{"compound": "CuAlS2", "space_group": "No. 166", "method": "r2SCAN meta-GGA", "V/N [Å³/atom]": 18.5, "experimental value": "CuAlS2 (I-42d): volume = 18.57 Å³/atom (diffraction)"}
{"compound": "Li2ClBr", "space_group": "No. 166", "method": "PET-OMAD-S (machine-learned potential)", "V/N [Å³/atom]": 18.0}
{"compound": "AgAl2S3I", "space_group": "No. 8", "method": "DFT (PBEsol)", "V/N [Å³/atom]": 23.7}
{"compound": "CaMgTl2I6", "space_group": "Pm", "method": "vdW-DF3-opt1", "V/N [Å³/atom]": 38.1}
{"compound": "Ba2TiMnO6", "space_group": "Fm-3m", "method": "r2SCAN+rVV10", "remark": "not the ground state", "V/N [Å³/atom]": 12.2}
{"compound": "SiGeS2Se2", "space_group": "P21", "method": "rVV10", "V/N [Å³/atom]": 26.0}
{"compound": "LaNiSb", "space_group": "No. 216", "method": "DFT (PBEsol)", "V/N [Å³/atom]": 23.1}
{"compound": "Au2CdSiSe2Te2", "space_group": "Fmm2", "method": "DFT-LDA", "V/N [Å³/atom]": 26.6}
{"compound": "BaCa2Pb3S6", "space_group": "C2/m", "method": "r2SCAN+rVV10+SOC", "V/N [Å³/atom]": 26.3}
{"compound": "Ag2CdGeTe4", "space_group": "No. 121", "method": "HSE06 hybrid DFT", "V/N [Å³/atom]": 32.4}
{"compound": "MgCu2In2S5", "space_group": "Cm", "system": "+1.5% biaxial strain in the (010) plane", "method": "HSE06 hybrid DFT", "V/N [Å³/atom]": 22.2}
{"compound": "In3AlP4", "space_group": "I-42m", "method": "r2SCAN meta-GGA", "V/N [Å³/atom]": 24.3}
{"compound": "SrMgZnGa2", "space_group": "I-4m2", "system": "+0.75% biaxial strain in the (110) plane", "method": "r2SCAN meta-GGA", "V/N [Å³/atom]": 22.1}
{"compound": "Ag4TiTe4", "space_group": "I-42m", "system": "-4.5% biaxial strain in the (110) plane", "method": "optB88-vdW", "V/N [Å³/atom]": 28.2}
{"compound": "NbNi2Si2", "space_group": "No. 139", "method": "PET-OMat-S (machine-learned potential)", "V/N [Å³/atom]": 13.0}
{"compound": "CuGa3P2S2", "space_group": "No. 115", "method": "DFT (PBEsol)", "V/N [Å³/atom]": 19.2}
{"compound": "SrCa2N2", "space_group": "No. 164", "method": "SevenNet-l3i5 (machine-learned potential)", "V/N [Å³/atom]": 18.9}
{"compound": "K2CaZnSTe2", "space_group": "No. 8", "method": "PBEsol+D3(BJ)", "V/N [Å³/atom]": 30.2}
{"compound": "Hf6CNO", "space_group": "No. 149", "system": "-1.5% uniaxial strain along [1-100]", "method": "DFT (PBEsol)", "V/N [Å³/atom]": 15.1}
{"compound": "Cd3Zn4Se7", "space_group": "No. 160", "system": "+2% biaxial strain in the (0001) plane", "method": "DFT (PBEsol)", "V/N [Å³/atom]": 25.4}
{"compound": "TiTa3", "space_group": "No. 129", "method": "HSE06 hybrid DFT", "V/N [Å³/atom]": 18.0}
{"compound": "ε-InSe", "space_group": "No. 187", "system": "+2.4% uniaxial strain along [0001]", "method": "rVV10", "V/N [Å³/atom]": 31.1}
{"compound": "KLiGa2S4", "space_group": "No. 82", "method": "GAM", "V/N [Å³/atom]": 24.2}
{"compound": "RbVTe3", "space_group": "C2221", "method": "TM", "V/N [Å³/atom]": 31.1}
{"compound": "Ag10PtAu", "space_group": "Fmmm", "system": "+3% biaxial strain in the (100) plane", "method": "HSEsol", "V/N [Å³/atom]": 17.2}
{"compound": "ScInN2", "space_group": "No. 115", "method": "DFT-LDA", "V/N [Å³/atom]": 14.3}
{"compound": "LiScAuAl", "space_group": "No. 216", "method": "DFT (PBEsol)", "V/N [Å³/atom]": 16.1}
{"compound": "ZnS", "space_group": "P3m1", "method": "DFT (PBEsol)", "V/N [Å³/atom]": 19.2, "experimental value": "ZnS (4-layer polytype, P63mc): volume = 19.81 Å³/atom (diffraction)"}
{"compound": "α-O", "method": "DFT-LDA", "V/N [Å³/atom]": 14.7}
{"compound": "YVS4", "space_group": "No. 2", "system": "at 1 GPa", "method": "HSE06+D3", "V/N [Å³/atom]": 23.7}
{"compound": "ZrNbSiC", "space_group": "No. 187", "method": "PET-MAD-S 1.6 (machine-learned potential)", "V/N [Å³/atom]": 15.0}
{"compound": "CuAl", "space_group": "No. 221", "system": "+2.4% biaxial strain in the (001) plane", "method": "DFT-LDA", "V/N [Å³/atom]": 12.5, "experimental value": "unstrained CuAl (C2/m): volume = 14.03 Å³/atom (diffraction)"}